DFT results

| Compound | Symmetry | Theory | Remark | Result | experimental value |
|---|---|---|---|---|---|
| Mg2HgIn2Bi | Pm | MACE-MPA-0 (machine-learned potential) | - | polycrystalline shear modulus in the Voigt-Reuss-Hill approximation 5.67 GPa; Young's modulus (Voigt–Reuss–Hill average) 16.12 GPa; Poisson's ratio νH in the Hill approximation 0.422; polycrystalline longitudinal elastic wave velocity vl 2.380 km/s; isotropic aggregate VS 0.875 km/s; Debye temperature from elastic wave velocities 100.2 K | - |
| SbAgSn2Al2 | P-6m2 | PET-OMat-S (machine-learned potential) | - | polycrystalline shear modulus in the Voigt-Reuss-Hill approximation 6.74 GPa; Young's modulus (Voigt–Reuss–Hill average) 19.39 GPa; elastic tensor component C11 72.15 GPa; elastic tensor component C12 64.15 GPa; elastic tensor component C13 50.03 GPa; elastic tensor component C33 48.22 GPa | - |
| TiPtPd2Si4 | Pm | DFT-PBE | doubtful: it relaxed to a cell whose proportions differ from the given one's by over 8% | polycrystalline shear modulus in the Voigt-Reuss-Hill approximation 49.42 GPa; Young's modulus (Voigt–Reuss–Hill average) 132.6 GPa | - |
| α-quartz SiO2 | P3221 | Vashishta (force field) | - | polycrystalline shear modulus in the Voigt-Reuss-Hill approximation 27.35 GPa; Young's modulus (Voigt–Reuss–Hill average) 66.31 GPa; elastic tensor component C11 68.82 GPa; elastic tensor component C12 19.63 GPa; elastic tensor component C13 22.95 GPa; elastic tensor component C33 77.98 GPa | shear modulus 45 GPa (quartz, isotropic polycrystalline average), Young's modulus 76 GPa (quartz, single crystal, whisker, tensile along whisker axis), C11 86.74 GPa (alpha quartz, single crystal), C12 6.7 GPa (α-quartz, single crystal, approximately constant field), C13 11.9 GPa (experiment quoted from Kushibiki et al.), C33 105.75 GPa (α-quartz, single crystal, constant electric field) |
| Sc3GaSi | Pm-3m | PBE+rVV10L | - | polycrystalline shear modulus in the Voigt-Reuss-Hill approximation 40.16 GPa; Young's modulus (Voigt–Reuss–Hill average) 98.68 GPa; elastic tensor component C11 173.8 GPa; elastic tensor component C12 3.99 GPa; elastic tensor component C44 23.05 GPa; Poisson's ratio νH in the Hill approximation 0.229 | - |
| PbGe7 | P3m1 | PET-OMat-S (machine-learned potential) | - | polycrystalline shear modulus in the Voigt-Reuss-Hill approximation 28.34 GPa; Young's modulus (Voigt–Reuss–Hill average) 70.96 GPa; elastic tensor component C11 86.52 GPa; elastic tensor component C12 28.24 GPa; elastic tensor component C13 25.13 GPa; elastic tensor component C33 99.75 GPa | - |
| Ti2Nb4C3 | P-3m1 | PET-OMat-S (machine-learned potential) | - | polycrystalline shear modulus in the Voigt-Reuss-Hill approximation 61.49 GPa; Young's modulus (Voigt–Reuss–Hill average) 165.5 GPa; elastic tensor component C11 352.0 GPa; elastic tensor component C12 106.7 GPa; elastic tensor component C13 91.80 GPa; elastic tensor component C33 325.9 GPa | - |
| Li3Co2NbO6 | C2/m | MACE-MPA-0 (machine-learned potential) | - | polycrystalline shear modulus in the Voigt-Reuss-Hill approximation 44.89 GPa; Young's modulus (Voigt–Reuss–Hill average) 118.2 GPa; Poisson's ratio νH in the Hill approximation 0.317; polycrystalline longitudinal elastic wave velocity vl 6.069 km/s; isotropic aggregate VS 3.143 km/s; Debye temperature from elastic wave velocities 486.6 K | - |
| Yb | Fm-3m | DFT (r2SCAN) | - | polycrystalline shear modulus in the Voigt-Reuss-Hill approximation 5.51 GPa; Young's modulus (Voigt–Reuss–Hill average) 14.74 GPa; elastic tensor component C11 17.75 GPa; elastic tensor component C12 13.87 GPa; elastic tensor component C44 10.71 GPa | shear modulus 9.9 GPa (CRC handbook value), Young's modulus 23.9 GPa (fcc, 298 K), C11 18.6 GPa (single crystal), C12 10.4 GPa (single crystal), C44 17.7 GPa (single crystal) |
| Ga2AlP2Sb | P3m1 | DFT-PBE | - | polycrystalline shear modulus in the Voigt-Reuss-Hill approximation 37.83 GPa; Young's modulus (Voigt–Reuss–Hill average) 94.81 GPa; elastic tensor component C11 118.7 GPa; elastic tensor component C12 41.69 GPa; elastic tensor component C13 30.21 GPa; elastic tensor component C33 134.9 GPa | - |
| Al2ScLuO6 | P3m1 | SevenNet-l3i5 (machine-learned potential) | - | polycrystalline shear modulus in the Voigt-Reuss-Hill approximation 47.91 GPa; Young's modulus (Voigt–Reuss–Hill average) 120.7 GPa; elastic tensor component C11 292.4 GPa; elastic tensor component C12 115.5 GPa; elastic tensor component C13 34.04 GPa; elastic tensor component C33 58.52 GPa | - |
| ZrTaSiGe | Pm | PET-MAD-S 1.6 (machine-learned potential) | - | polycrystalline shear modulus in the Voigt-Reuss-Hill approximation 81.37 GPa; Young's modulus (Voigt–Reuss–Hill average) 207.6 GPa | - |
| ordered Ba0.5Sr0.5P2O6 | P2/m | MACE-MPA-0+D3(BJ) (machine-learned potential) | - | polycrystalline shear modulus in the Voigt-Reuss-Hill approximation 76.59 GPa; Young's modulus (Voigt–Reuss–Hill average) 194.5 GPa; Poisson's ratio νH in the Hill approximation 0.270; polycrystalline longitudinal elastic wave velocity vl 7.419 km/s; isotropic aggregate VS 4.167 km/s; Debye temperature from elastic wave velocities 615.0 K | - |
| TaCo2Al | P4/mmm | MACE-MPA-0 (machine-learned potential) | doubtful: it relaxed to a cell whose proportions differ from the given one's by over 8% | polycrystalline shear modulus in the Voigt-Reuss-Hill approximation 68.87 GPa; Young's modulus (Voigt–Reuss–Hill average) 186.0 GPa; elastic tensor component C11 293.6 GPa; elastic tensor component C12 140.5 GPa; elastic tensor component C13 183.7 GPa; elastic tensor component C33 258.6 GPa | - |
| CuPt-ordered GaP0.5As0.5 | R3m | DFT-PBE | - | polycrystalline shear modulus in the Voigt-Reuss-Hill approximation 45.55 GPa; Young's modulus (Voigt–Reuss–Hill average) 111.7 GPa; elastic tensor component C11 135.6 GPa; elastic tensor component C12 37.53 GPa; elastic tensor component C13 29.74 GPa | - |
| Ga3P2As | P3m1 | DFT-PBE | - | polycrystalline shear modulus in the Voigt-Reuss-Hill approximation 47.41 GPa; Young's modulus (Voigt–Reuss–Hill average) 116.2 GPa; elastic tensor component C11 141.0 GPa; elastic tensor component C12 38.89 GPa; elastic tensor component C13 30.88 GPa | - |